First-principles data

tetragonal Hf4W (space group I4/m) was studied in PET-OMat-S (machine-learned potential), where its cell volume per atom equals 21 Å³ per atom.
Within SevenNet-0 (machine-learned potential), CuBiTe (space group Pmn21) (remark: doubtful: it relaxed to a cell whose proportions differ from the given one's by over 8%) is found to have a cell volume per atom of 26 Å³ per atom.
monoclinic AlGaIn4NP5 (space group Cm) was studied in DFT-PBEsol, where its cell volume per atom equals 22 Å³ per atom.
Within PET-OMat-S (machine-learned potential), orthorhombic La3P2Te (space group Immm) is found to have a cell volume per atom of 30 Å³ per atom.
BaSrCa2P2O (space group I4mm) (-1% uniaxial strain along [001]) was studied in TM, where its cell volume per atom equals 24 Å³ per atom.
Within DFT-PBEsol, tetragonal As2Mg2NaRb (space group P4mm) is found to have a cell volume per atom of 26 Å³ per atom.
Within hybrid DFT (HSE06), Ni5AuSn6 (space group R-3) (at 8 GPa) is found to have a cell volume per atom of 17 Å³ per atom.
Within hybrid DFT (HSE06), tetragonal BiRbSr (space group P4/nmm) is found to have a cell volume per atom of 48 Å³ per atom.
CaB2Te4 (space group Cccm) was studied in N12, where its cell volume per atom equals 26 Å³ per atom.
Within r2SCAN+SOC, monoclinic La3P2Se (space group C2/m) is found to have a cell volume per atom of 28 Å³ per atom.
Within DFT (r2SCAN), rhombohedral K4Sb2Zn (space group R-3m) is found to have a cell volume per atom of 43 Å³ per atom.
cubic La3P4Y (space group Pm-3m) was studied in PET-OMAD-S (machine-learned potential), where its cell volume per atom equals 26 Å³ per atom.
In experiments on V3Si (Pm-3n), the volume is 13.03 Å³/atom (diffraction). Within r2SCAN+D3(BJ)-ATM, A15 trivanadium silicide (space group Pm-3n) is found to have a cell volume per atom of 13 Å³ per atom.
cubic AgLaNi4 (space group F-43m) was studied in PBEsol+U, where its cell volume per atom equals 14 Å³ per atom.
tetragonal CdMg4SeTe4 (space group I4/mmm) (at p = 4 GPa) was studied in PET-OMAD-S (machine-learned potential), where its cell volume per atom equals 23 Å³ per atom.
monoclinic NbW (space group P21/m) was studied in SCAN+rVV10, where its cell volume per atom equals 16 Å³ per atom.
Within DFT-PBEsol, Mg3HgO4 (space group Imm2) is found to have a cell volume per atom of 13 Å³ per atom.
Experimentally, MgNb2O6 (Pbcn) has a volume of 11.31 Å³/atom (diffraction). Within hybrid DFT (HSE06), MgNb2O6 (space group C2/m) is found to have a cell volume per atom of 12 Å³ per atom.
tetragonal SeTeZn2 (space group P-4m2) (uniaxial strain ∥ [001]: +0.5%) was studied in DFT-PBEsol, where its cell volume per atom equals 25 Å³ per atom.
Within r2SCAN+rVV10, hexagonal Cu5Ni (space group P-6m2) is found to have a cell volume per atom of 11 Å³ per atom.
In the lab, HBr (Cmc21) at ambient pressure shows a volume of 23.36 Å³/atom (diffraction). Within r2SCAN+D3(BJ), hydrogen bromide phase III (at p = 1 GPa) is found to have a cell volume per atom of 20 Å³ per atom.
Within hybrid DFT (HSE06), tetragonal AgAuHf8Ir2 (space group I4/mmm) is found to have a cell volume per atom of 20 Å³ per atom.
Within HISS, trigonal Mo4NbTi (space group P-3m1) is found to have a cell volume per atom of 16 Å³ per atom.
tetragonal Cu2Ga2Zr (space group I4/mmm) was studied in DFT (LDA), where its cell volume per atom equals 15 Å³ per atom.
Experiment gives Cu2ZnSiS4 (Pmn21) a volume of 18.26 Å³/atom (296 K, diffraction). Within PET-OMAD-S (machine-learned potential), stannite Cu2ZnSiS4 (space group I-42m) is found to have a cell volume per atom of 18 Å³ per atom.
Within PET-OMAD-S (machine-learned potential), orthorhombic HNb2 (space group C222) is found to have a cell volume per atom of 13 Å³ per atom.
hexagonal BO3SbSr3 (space group P63/mmc) was studied in DFT (r2SCAN), where its cell volume per atom equals 21 Å³ per atom.
tetragonal CsNa2S4Ta (space group I-42m) was studied in hybrid DFT (HSE06), where its cell volume per atom equals 30 Å³ per atom.
InGa3Al4As8 (space group R3m) was studied in GFN1-xTB (tight binding), where its cell volume per atom equals 23 Å³ per atom.
As measured, PdSn (Pnma) has a volume of 18.74 Å³/atom (diffraction). Within BLYP, PdSn (space group P63/mmc) is found to have a cell volume per atom of 23 Å³ per atom.
Within DFT (r2SCAN), Au3Hg2In3Te8 (space group P-4) is found to have a cell volume per atom of 34 Å³ per atom.
EuFCl (space group P4/nmm) was studied in DFT-PBEsol, where its cell volume per atom equals 19 Å³ per atom.